Q: What does GGA-PBEsol give for a (11$\bar{2}$0) slab of rhombohedral HgMgTe$_{2}$ [No. 160] (9.2 Å slab)?
A: The conduction band minimum below the vacuum level is 4.07 eV.

Q: What does GGA-PBE give for a thin (010)-oriented layer of TiSnO$_{4}$ (approximately 10 Å in thickness, {110}-oriented with respect to the parent tetragonal axes)?
A: The conduction band minimum below the vacuum level is 5.62 eV.

Task: estimate the MACE-MPA-0 (machine-learned potential) result for cubic SrSn$_{3}$ [No. 221].
Answer: formation energy from the elements -0.39 eV per atom

Q: What does HSE06@PBE give for a (11$\bar{2}$0) slab of rhombohedral CdHgS$_{2}$ [No. 160] (8.3 Å slab)?
A: The ionisation energy is 6.37 eV.

Q: What does DFT-LDA give for trigonal SnGe$_{7}$Si$_{4}$ [No. 156]?
A: The formation energy from the elements is 0.07 eV per atom.

Task: estimate the GGA-PBE result for orthorhombic Pt$_{3}$ZnS$_{6}$ [No. 65].
Answer: formation energy from the elements -0.33 eV per atom

Task: estimate the GGA-PBEsol result for the point defect $\mathrm{Ge_{N}}$ (next to 4 In) in trigonal In$_{2}$AlN$_{3}$ [No. 156] (with 16.7% germanium).
Answer: computed E$_{LUMO}$ − E$_{HOMO}$ 0.000 eV

Task: estimate the GGA-PBE result for a thin (100)-oriented layer of NbSiAs (approximately 10 Å thick, with Sn on the outermost As sites).
Answer: electron work function 4.38 eV

Task: estimate the bond-order (force field) result for orthorhombic Cd$_{2}$TeSe [No. 26].
Answer: formation energy referenced to the P63mc phases of CdTe and CdSe 4.809 meV/atom

Q: What does GGA-PBEsol give for triclinic Si$_{6}$Ge$_{3}$CSn$_{2}$ [No. 1]?
A: The cell volume per atom is 20.5 Å3/atom.

Task: estimate the GGA-PBEsol result for a (111) film of CeSn3 (about 8 Å thick, with Y for the outermost Ce).
Answer: DOS within ~0.2 eV of E$_{F}$ 0.984 states/eV per atom, spin polarisation in the vicinity of the Fermi level 54.25 % and maximum local spin moment 0.708 Bohr magnetons

Q: What does PBE+D3(BJ) give for a 2D slab of monoclinic HfTiS$_{2}$Se$_{2}$ [No. 8] (1L nanosheet)?
A: The conduction band minimum below the vacuum level is 5.45 eV.

Q: What does PET-OMat-S (machine-learned potential) give for Sn substituting for Si in NaAlSi [Cmme] (under -1% of biaxial strain in the (110) plane, 1 in 8)?
A: The energy of substitution is 0.05 eV.

Task: estimate the PBE0@PBE result for trigonal MgCdZn$_{2}$S$_{4}$ [No. 156].
Answer: computed band gap 3.53 eV

Q: What does GGA-PBE give for monoclinic Nb$_{2}$CN [No. 12]?
A: The DOS within ~0.2 eV of E$_{F}$ is 0.365 states/eV per atom.

Q: What does GGA-PBE give for a (11$\bar{2}$0) slab of rhombohedral InGa$_{2}$AlSb$_{4}$ [No. 160] (4.4 Å slab)?
A: The conduction band minimum below the vacuum level is 3.70 eV.

Task: estimate the PET-OMAD-S (machine-learned potential) result for monoclinic Si$_{4}$Sn$_{3}$Ge [No. 6].
Answer: G$_{Hill}$ 29.19 GPa, Hill Young's modulus E$_{H}$ 75.46 GPa, ω$_{max}$(Γ) of the simulation cell 441.2 cm^-1 and formation energy referenced to the Pm phases of SiGe and SiSn -4.176 meV/atom

Q: What does revPBE give for a (100) slab of monoclinic Hf$_{4}$AuCu [No. 12] (17.2 Å slab)?
A: The electron work function is 3.21 eV.

Q: What does GGA-PBEsol give for cubic iron monoaluminide [No. 221]?
A: The DOS within ~0.2 eV of E$_{F}$ is 1.061 states/eV per atom, the mean carrier speed at the Fermi energy is 3.210 10⁵ m/s, the spin polarisation in the vicinity of the Fermi level is -73.65 % and the maximum local spin moment is 0.738 Bohr magnetons.
In experiments on it, the ordered moment is 0 μB (for Fe).

Q: What does r²SCAN give for rhombohedral Sc$_{4}$InAl$_{2}$N$_{7}$ [No. 160] (remark: doubtful: it includes the strain energy of another functional's geometry)?
A: The formation energy from the elements is -1.59 eV per atom.

Task: estimate the vdW-DF-cx result for monoclinic niobium tetrachloride [No. 12].
Answer: formation energy from the elements -1.74 eV per atom
Experimentally, NbCl4 (C2/m) has a formation enthalpy of -694.5 kJ/mol (298 K).

Q: What does GGA-PBEsol give for the (10-10) surface of Sc2InAl3N6 [P31m] (9.8 Å film)?
A: The conduction band minimum below the vacuum level is 2.28 eV.

Q: What does GGA-PBEsol give for a (11$\bar{2}$0) slab of trigonal cadmium germanium nitride [No. 156] (4.9 Å slab)?
A: The surface formation energy is 0.97 J/m².

Task: estimate the GGA-PBE result for a (11$\bar{2}$0) slab of trigonal GaAlAsSb [No. 156] (8.3 Å slab).
Answer: conduction band minimum below the vacuum level 3.96 eV

Q: What does PET-OMat-S (machine-learned potential) give for TaW3 [Fm-3m]?
A: The formation energy from the elements is -0.08 eV per atom.

Task: estimate the r²SCAN result for IrCoNiAl3 [P4mm].
Answer: DOS within ~0.4 eV of E$_{F}$ 0.300 states/eV per atom, spin polarisation in the vicinity of the Fermi level 20.30 % and maximum local spin moment 0.781 Bohr magnetons

Task: estimate the MACE-MPA-0 (machine-learned potential) result for monoclinic HfZrSi$_{2}$ [No. 11] (remark: without LO-TO splitting).
Answer: highest Γ-point phonon frequency 350 cm^-1

Q: What does GGA-PBE give for a (100) slab of monoclinic Sr$_{2}$InSbN$_{4}$ [No. 12] (5.8 Å slab) (remark: doubtful)?
A: The electron work function is 2.07 eV.

Task: estimate the DFT-LDA result for monoclinic As$_{2}$SSeCl$_{2}$ [No. 11].
Answer: hole effective mass (harmonic mean over directions) 1.095 m_e

Q: What does GGA-PBE give for the point defect $\mathrm{Ga_{Sn}}$ in rhombohedral SnGe$_{9}$ [No. 160] (1 out of 4) (remark: doubtful: it includes the strain energy of another functional's geometry)?
A: The energy of substitution is -0.32 eV.

Q: What does optB86b-vdW give for a sheet of Bi2Te3 [R-3m] (3 layers)?
A: The computed lowest direct bandgap is 0.449 eV.
In experiments on bulk Bi2Te3 (R-3m), the smallest direct gap is 0.18 eV.

Task: estimate the DFT-LDA result for Co3AlFe2 [P-3m1].
Answer: DOS within ~0.4 eV of E$_{F}$ 0.487 states/eV per atom, spin polarisation in the vicinity of the Fermi level -21.19 % and maximum local spin moment 2.899 Bohr magnetons